Computed values

Crystal	Symmetry	System	Theory	Remark	Result	experiment
MgCd2O3	P-3m1, no. 164	-	r²SCAN with spin–orbit coupling	The undoped crystal's own electrons and holes change the coefficient by 10 μV/K or more up to 10¹⁸ per cm³ at 900 K, and the second set's often at heavier doping and lower temperature too. Those values hang on the gap, and on giving electrons and holes the same relaxation time. r2SCAN usually makes a gap too narrow. HSE06 gives these bands a gap of 2.08 eV	undoped conductivity σ divided by scattering time τ at 900 K 0.010 ×10¹⁸ per Ω m s	-
Ca2NiTe4O10Cl2	P-1, no. 2	at 300 K	r²SCAN+U	-	a-axis κ_ph within one 100 nm crystallite 1.5 W/m-K; b-axis lattice thermal conductivity of a single 100 nm grain 1.3 W/m-K; single-grain lattice thermal conductivity κ_l (c axis, 100 nm grain) 1.4 W/m-K	-
chalcopyrite AgAlSe2	I-42d	holes	PBEsol on HSE06 bands with spin–orbit coupling	Along at least one direction, the mobility isn't converged	300 K effective mass for conductivity in the a direction 1.0 m_0; conductivity effective mass m*_σ along c (T = 300 K) 0.74 m_0	-
Hf2TiNi2Rh2As4	Pm	at 600 K	r2SCAN meta-GGA	-	median mean free path of heat-carrying phonons 25 nm; median speed of heat-carrying phonons 2.4 km s⁻¹; median lifetime of heat-carrying phonons 8.3 ps	-
Cs2MgH4	I4/mmm, no. 139	p-type transport	HSE06 with spin–orbit coupling	-	Seebeck coefficient S at T = 900 K and doping concentration 1e+18 cm⁻³ 778 μV K⁻¹; Seebeck coefficient S at T = 900 K and doping concentration 1e+19 cm⁻³ 579 μV K⁻¹; Seebeck coefficient S at T = 900 K and doping concentration 1e+20 cm⁻³ 381 μV K⁻¹; Seebeck coefficient S at T = 900 K and doping concentration 1e+21 cm⁻³ 185 μV K⁻¹	-
Cu2ZrIn	Fm-3m, no. 225	-	r2SCAN meta-GGA	-	(1/ρ)(dρ/dT) at room temperature 0.35 % per K; electrical resistivity at 77 K 2.9 μΩ·cm; 8 nm wire resistivity at room temperature along the best of three axes 27 μΩ·cm; current-weighted electron mean free path at room temperature 8.7 nm; Drude scattering time τ at room temperature 12 fs; Wiedemann–Franz estimate of κ_e at room temperature 48 W/m-K	-
ordered GeSe0.75S0.25	P-1, no. 2	electrons in the conduction band	HSE06 with spin–orbit coupling	-	Seebeck coefficient S at T = 900 K and doping concentration 1e+18 cm⁻³ -688 μV K⁻¹; Seebeck coefficient S at T = 900 K and doping concentration 1e+19 cm⁻³ -491 μV K⁻¹; Seebeck coefficient S at T = 900 K and doping concentration 1e+20 cm⁻³ -294 μV K⁻¹; Seebeck coefficient S at T = 900 K and doping concentration 1e+21 cm⁻³ -112 μV K⁻¹	-
Cu4Mo5O17	P-1, no. 2	p-type transport	r²SCAN with spin–orbit coupling	The undoped crystal's own electrons and holes change the coefficient by 10 μV/K or more up to 10¹⁸ per cm³ at 600 K and up to 10²⁰ at 900 K, and the second set's often at heavier doping and lower temperature too. Those values, of which some even have their sign reversed, hang on the gap, and on giving electrons and holes the same relaxation time. r2SCAN usually makes a gap too narrow. HSE06 gives these bands a gap of 1.66 eV; The holes are so heavy that they may hop rather than move in bands, which the calculation assumes	Seebeck coefficient S at room temperature and doping concentration 1e+18 cm⁻³ 667 μV K⁻¹; Seebeck coefficient S at room temperature and doping concentration 1e+19 cm⁻³ 469 μV K⁻¹; Seebeck coefficient S at room temperature and doping concentration 1e+20 cm⁻³ 272 μV K⁻¹; Seebeck coefficient S at room temperature and doping concentration 1e+21 cm⁻³ 91 μV K⁻¹	-
beta-AgVO3	Cm, no. 8	-	r2SCAN meta-GGA	-	vib. free energy (50 K) 63 meV atom⁻¹; vib. free energy (100 K) 60 meV atom⁻¹; vib. free energy (200 K) 47 meV atom⁻¹; vib. free energy (298 K) 26 meV atom⁻¹; vib. free energy (600 K) -75 meV atom⁻¹; vib. free energy (1000 K) -265 meV atom⁻¹	-
BaCu8As4	I4/m, no. 87	-	DFT (PBEsol)	-	ħω_p,a 2.6 eV; plasma energy along the c axis 4.5 eV	-
Ca2Pt3O8	R-3m, no. 166	at 600 K	r2SCAN meta-GGA	-	upper cut-off frequency enclosing 50% of the integrated spectral thermal conductivity κ(ω) for 100 nm grains 86 cm-1; upper cut-off frequency enclosing 90% of the integrated spectral thermal conductivity κ(ω) for 100 nm grains 220 cm-1	-
high-temperature monoclinic BiPO4	-	-	r2SCAN meta-GGA	-	theoretical direct gap E_g^dir 4.79 eV; theoretical E_gap with SO coupling 3.89 eV	optical gap 4.2 eV (from a Tauc plot for an indirect gap, at an unstated temperature, by diffuse reflectance, on a powder)
TiV3O8	Cc, no. 9	-	r²SCAN+U and HSE06	signs depend on the cell's orientation	d31 -0.4 pC/N; d32 0.3 pC/N; d33 -1.0 pC/N; d35 -0.5 pC/N	-
KAg2SbS4	I-42m, no. 121	-	r²SCAN+rVV10	-	shortest Sb–S distance 2.35 angstrom; shortest Ag–S distance 2.59 angstrom; shortest K–S distance 3.20 angstrom	-
SrPdVO5	P-1, no. 2	-	r2SCAN meta-GGA	-	average phonon frequency of the Sr atoms 131 cm-1; average phonon frequency of the Pd atoms 200 cm-1; average phonon frequency of the V atoms 415 cm-1; average phonon frequency of the O atoms 422 cm-1	-
BiNiCrO5	P-1, no. 2	-	r²SCAN+U and HSE06	-	static dielectric constant ε_0 18.2	-